First-principles data

Crystal, Symmetry, System, Functional, Cell volume per atom [A^3/atom], experimental value
Zr7W6O30, P3, -, BLYP, 14.7, -
Ti3Mo, Immm, -, EAM (force field), 17.1, -
In2AlP2As, P3m1, -1.6% biaxial strain in the (0001) plane, GFN1-xTB (tight binding), 24.3, -
Re3SSe5, Cm, -, rev-vdW-DF2, 20.0, -
kyanite (Al2SiO5), -, +3% uniaxial strain along [010], rigid-ion Morse (force field), 9.2, unstrained Al2SiO5 (P-1): volume = 9.19 Å³/atom (diffraction)
PdCdCu3, C2/c, -, r2SCAN+rVV10, 13.6, -
RePd7Pt, Imm2, -, GGA-PBEsol, 14.5, -
In2Al6As6BiSb, Cm, -, HSE, 26.0, -
Hf9Ni11, I4/m, at 6 GPa, r²SCAN, 14.8, -
La6In2C, Fm-3m, at 1.5 GPa, GGA-PBEsol, 27.7, -
Ga3AlBSb5, R3m, -, PET-OMAD-S (machine-learned potential), 26.4, -
L12 CoPt3, -, +0.5% uniaxial strain along [001], MEAM (force field), 14.4, unstrained CoPt3 (Pm-3m): volume = 14.06 Å³/atom (diffraction)